Computed values

With DFT (PBEsol), we obtain for tetragonal ordered Mg<sub>0.75</sub>Zn<sub>0.25</sub>O (P4/mmm, tetragonal) (under biaxial strain of -2.4% in the (001) plane) a strain normal to the (001) plane of 1.877 %. With PET-OMAD-S (machine-learned potential), we obtain for SnGeSi4 (I-4m2) (+1.5% biaxial strain in the (001) plane) a volume of 22.8 Å³/atom. With PET-MAD-S 1.6 (machine-learned potential), we obtain for L11 PtCu (+3% biaxial strain in (0001), no Poisson relaxation) (remark: without LO-TO splitting) a top optical phonon of 222 cm-1. Calculations on cubic HfPtSi (F-43m, cubic) with PBE0@PBE yield a theoretical band gap of 2.22 eV. With DFT (PBEsol), we obtain for ZnSe (at 1 GPa) a lattice constant a of 5.602 Å, a density of 5.453 g/cm³, a mean distance to the nearest neighbour of 2.426 Å, a shortest distance from Zn to its first shell of neighbours of 2.426 Å, a longest distance from Zn to its first shell of neighbours of 2.426 Å and a change in volume of -1.450 %. Experiment gives ZnSe (F-43m) at ambient pressure a density of 5.266 g/cm³. Experiment gives ZnSe (cubic, F-43m) at ambient pressure a = 5.667 Å. Calculations on tetragonal ordered AlAs<sub>0.5</sub>P<sub>0.5</sub> (P-4m2, tetragonal) with HSE06@PBE yield a theoretical band gap of 1.90 eV. Calculations on orthorhombic Si<sub>2</sub>N<sub>2</sub>O (Cmc2<sub>1</sub>, orthorhombic) (at 4 GPa) with DFT (PBEsol) yield a shear modulus (Hill average) of 91.39 GPa, a Young's modulus (Hill average) of 213.3 GPa, a Poisson's ratio (Hill average) of 0.167, a longitudinal speed of sound in a polycrystal of 8.925 km/s and a transverse speed of sound in a polycrystal of 5.644 km/s. In experiments on Si2N2O (Cmc21) at ambient pressure, the shear modulus is 100 GPa (ceramic, 99.6% dense), the Young's modulus is 230 GPa (ceramic, extrapolated to zero porosity, MgO additive, ultrasonic phase comparison) and the Poisson's ratio is 0.2 (ceramic, hot-pressed). Calculations on InAl2AsSb2 (I-4m2) (on the lattice of GaAl2AsSb2) with DFT (PBEsol) yield a theoretical smallest direct gap of 0.448 eV. With PBE0@PBE, we obtain for ZnTe a theoretical band gap of 2.92 eV. Experiment gives it a band gap of 2.25 eV (sphalerite, at Γ). With DFT-LDA, we obtain for NaSbF6 (Fm-3m) (-1.5% uniaxial strain along [111]) an energy relative to the unstrained cell of 0.149 meV/atom and a uniaxial stress, positive in tension of -0.156 GPa. Calculations on LiF (+1.5% uniaxial deformation along [001]) with DFT (PBEsol) (remark: doubtful) yield a hole mass (harmonic mean over directions) of 2.234 m_e. Calculations on tetragonal AlPO<sub>4</sub> (I-4, tetragonal) with SCAN yield a volume of 15.3 Å³/atom. In the lab, AlPO4 (P3121) shows a volume of 12.86 Å³/atom (diffraction). With DFT (PBEsol), we obtain for tetragonal MgZn<sub>2</sub>O<sub>3</sub> (I-4m2, tetragonal) (+1.5% uniaxial deformation along [001]) a mean transverse strain of -0.628 %. With r2SCAN meta-GGA, we obtain for L12 ScAl3 (Pm-3m) a density of states within about 0.2 eV of the Fermi level of 0.301 states/eV per atom and a mean Fermi velocity of 7.845 10⁵ m/s. With DFT (PBEsol), we obtain for tetragonal NiCuAl<sub>2</sub> (P4/mmm, tetragonal) a lattice constant a of 2.894 Å, a lattice constant c of 5.850 Å, a density of 5.970 g/cm³ and a mean distance to the nearest neighbour of 2.498 Å. With DFT (PBEsol), we obtain for cubic NaIn (Fd-3m, cubic) a density of states within about 0.2 eV of the Fermi level of 0.233 states/eV per atom, a mean Fermi velocity of 7.466 10⁵ m/s, a shear modulus (Hill average) of 13.14 GPa, a Young's modulus (Hill average) of 33.77 GPa, an elastic constant C11 of 34.60 GPa and an elastic constant C12 of 21.91 GPa.